Simulation summary

At the PET-MAD-S 1.6 (machine-learned potential) level, Ti$_4$CN$_3$ (C2/m, no. 12) (-0.8% strain applied along the [100] axis) shows a cell volume per atom of 9.7 Å³/atom.
At the r2SCAN meta-GGA level, alpha-quartz SiO$_2$ (P3$_2$21, no. 154) (remark: doubtful) shows a cell volume per atom of 12.7 Å³/atom. In experiments on it, the volume is 12.58 Å³/atom (diffraction).
According to DFT (PBE), Al$_2$AsP (P3m1, no. 156) (biaxial ε$_∥$ = +1.5%, (10$\bar{1}$0) plane) (remark: without LO-TO splitting) has a top zone-centre optical mode of 394 cm⁻¹.
According to DFT-LDA, Rb2Te (P63/mmc) (at 6 GPa) has a directionally averaged hole effective mass (harmonic mean) of 0.342 m₀.
At the DFT (PBEsol) level, TiZrSe4 (Imma) shows a cell volume per atom of 23.0 Å³/atom. Experimentally, TiZrSe4 (P2/m) has a volume of 23.13 Å³/atom (diffraction).
At the r2SCAN meta-GGA level, MnAl (Pm-3m) (+3% shear strain between [110] and [001]) shows a DOS near E$_F$ (about ±0.2 eV) of 0.514 states/eV per atom, a mean Fermi speed of 5.447 10⁵ m/s, a spin polarization around the Fermi energy of -42.62 % and a largest local spin magnetic moment μ$_{spin}$ of 3.350 μB. In the lab, unstrained MnAl (τ, P4/mmm) shows an ordered moment of 1.94 μB (for Mn).
At the DFT (PBE) level, NaMgBO$_3$ (C2/c, no. 15) (under uniaxial strain of +1% in the [100] direction, other dimensions fixed) shows a ⟨d$_{NN}$⟩ of 1.702 Å, a minimum first-shell distance around Mg of 2.093 Å and a longest Mg–X distance (X = first-shell neighbor) of 2.136 Å.
At the DFT (PBEsol) level, CaMgW$_2$Se$_8$ (I$\bar{4}$, no. 82) shows a DOS near E$_F$ (about ±0.4 eV) of 0.194 states/eV per atom.
According to PET-OMat-S (machine-learned potential), B$_3$AlAs$_2$Bi$_2$ (Cm, no. 8) has a polycrystalline shear modulus in the Voigt-Reuss-Hill approximation of 45.44 GPa, a Young's modulus (Voigt–Reuss–Hill average) of 113.8 GPa, a polycrystalline Poisson's ratio ν (Hill average) of 0.252, a longitudinal sound velocity v$_l$ (polycrystalline) of 4.559 km/s, a polycrystalline transverse sound velocity of 2.625 km/s and a Θ$_D$ (elastic) of 321.1 K.
At the PBE+D3(BJ) level, ZrPt2Se6 (P-3m1) shows a cell volume per atom of 21.4 Å³/atom.
At the PBE+D3(BJ) level, HfZrBr$_4$Cl$_4$ (P2, no. 3) shows a unit cell dimension a of 6.342 Å, a lattice constant b of 7.659 Å, a unit cell dimension c of 6.455 Å, a ρ of 4.029 g/cm^3, a ⟨d$_{NN}$⟩ of 2.465 Å and a lattice angle β of the conventional cell of 106.1 degrees.
At the DFT (PBE) level, W shows a DOS near E$_F$ (about ±0.2 eV) of 0.459 states/eV per atom, a mean Fermi speed of 8.259 10⁵ m/s, a polycrystalline shear modulus in the Voigt-Reuss-Hill approximation of 157.2 GPa, a Young's modulus (Voigt–Reuss–Hill average) of 403.6 GPa, an elastic modulus C$_{11}$ of 526.8 GPa and an elastic modulus C$_{12}$ of 202.6 GPa. Measurements on it find a shear modulus of 157 GPa (polycrystal, 298 K), a Young's modulus of 407 GPa (bcc, 293 K), a C11 of 501 GPa (bcc, single crystal, 298 K) and a C12 of 198 GPa (bcc, single crystal, 298 K).
At the DFT (PBEsol) level, Pb$_3$SrNb$_2$O$_9$ (P$\bar{3}$m1, no. 164) shows a ρ of 7.373 g/cm^3, a ⟨d$_{NN}$⟩ of 2.109 Å, a unit cell dimension a of 5.797 Å, a unit cell dimension c of 8.041 Å and an average first-shell bond length around the Pb site of 2.811 Å.
According to DFT (PBE), TaNb$_3$N$_4$ (P$\bar{6}$m2, no. 187) (-0.8% strain applied along the [11$\bar{2}$0] axis) has a cell volume per atom of 10.7 Å³/atom.
According to DFT (PBEsol), a sheet of ScSb3Se2Te4 (+1.2% uniaxial strain in its plane, at right angles to a shortest lattice vector) has a computed direct band gap of 0.869 eV.
According to DFT-LDA, Pb$_2$SSe (P4/nmm, no. 129) has a cell volume per atom of 26.8 Å³/atom.